DFT results

Task: estimate the r²SCANh result for TlAs₃O₈ [P3̄, No. 147].
Answer: volume per atom 14.6 Å^3/atom

Task: estimate the PBE result for Ir₄CoTa [Amm2, No. 38].
Answer: volume per atom 14.4 Å^3/atom

Q: What does PBE give for AuBe5-type ZrNi5 [F-43m]?
A: The volume per atom is 12.6 Å^3/atom.

Task: estimate the r2SCAN result for half-Heusler RhScTe.
Answer: volume per atom 20.6 Å^3/atom

In the lab, BaSiF6 (R-3m) shows a volume of 13.08 Å³/atom (diffraction).
Task: estimate the r2SCAN result for BaSiF₆ [R3̄m, No. 166].
Answer: volume per atom 13.1 Å^3/atom

Q: What does r2SCAN give for KSi₃O₅N [P2₁, No. 4]?
A: The volume per atom is 14.0 Å^3/atom.

Task: estimate the HSE06+D3 result for HgBi₂O₂Se₂ [C2/m, No. 12].
Answer: volume per atom 20.4 Å^3/atom

Task: estimate the r²SCAN+rVV10 result for NiHgRb₂Cl₆ [R3̄m, No. 166].
Answer: volume per atom 26.1 Å^3/atom

Q: What does r²SCAN+rVV10 give for Nb₄O₉I₂ [C2/m, No. 12]?
A: The volume per atom is 16.8 Å^3/atom.

Task: estimate the HSE06 result for Ba2InNbO6 [Fm-3m].
Answer: volume per atom 14.2 Å^3/atom

In the lab, AgPO3 (P21/c) shows a volume of 13.11 Å³/atom (diffraction).
Q: What does PBE give for AgPO₃ [P4₁22, No. 91]?
A: The volume per atom is 25.8 Å^3/atom.

Q: What does HSEsol give for InCd₂LiSe₄ [Cm, No. 8]?
A: The volume per atom is 26.8 Å^3/atom.